{"formula": "NdLaCo10", "sg": "Pmmm", "case": "-1% biaxial strain in the (100) plane", "xc": "PBE", "density of states within about 0.4 eV of the Fermi level [states/eV per atom]": 1.774, "largest spin moment on one atom [μB]": 2.635, "energy relative to the unstrained cell [meV/atom]": -27.30, "mean in-plane stress, positive in tension [GPa]": -2.350}
{"formula": "ordered InP0.5As0.5", "sg": "P-4m2", "xc": "PET-MAD-S 1.6 (machine-learned potential)", "bulk modulus [GPa]": 60}
{"formula": "defect chalcopyrite CdGa2Se4", "sg": "I-4", "xc": "PBEsol", "mean electron mass [electron masses]": 0.13, "measured": "electron mass = 0.14 m_e (single crystal, 13 K, analysis of measured exciton spectra)"}
{"formula": "YAg2P2", "sg": "I4/mmm", "xc": "PBE", "density of states within about 0.2 eV of the Fermi level [states/eV per atom]": 0.378}
{"formula": "SrPbTi2O6", "sg": "P4mm", "case": "on the lattice of CaPbTi2O6", "xc": "HSE06", "calculated smallest direct gap [eV]": 3.702}
{"formula": "B11 TiAg", "sg": "P4/nmm", "case": "at 6 GPa", "xc": "r2SCAN", "remark": "doubtful", "density of states within about 0.2 eV of the Fermi level [states/eV per atom]": 0.391, "mean Fermi velocity [10⁵ m/s]": 4.316}
{"formula": "NaInI2O6", "sg": "Pc", "case": "-1.5% biaxial strain in the (001) plane", "xc": "PBEsol", "longest distance from In to its first shell of neighbours [Å]": 2.170, "strain normal to the (001) plane [%]": 1.111}
{"formula": "Mn3BiO8", "sg": "R-3m", "xc": "PBEsol", "volume [Å³ per atom]": 12.8}
{"formula": "10H-ZnS", "sg": "P63mc", "case": "-3% uniaxial strain along [1-100]", "xc": "Stillinger-Weber (force field)", "energy relative to the unstrained cell [meV/atom]": 4.040, "uniaxial stress, positive in tension [GPa]": -2.336}
{"formula": "InAlN2", "sg": "Cm", "case": "+2.4% uniaxial strain along [010]", "xc": "r2SCAN", "longest distance from Al to its first shell of neighbours [Å]": 2.010, "mean transverse strain [%]": -0.654}
{"formula": "wurtzite MgTe", "sg": "P63mc", "xc": "PBEsol", "volume [Å³ per atom]": 33.4, "measured": "volume = 33.00 Å³/atom (diffraction)"}
{"formula": "Hf2Ti2C3N", "sg": "R-3m", "xc": "r2SCAN", "density of states within about 0.2 eV of the Fermi level [states/eV per atom]": 0.132}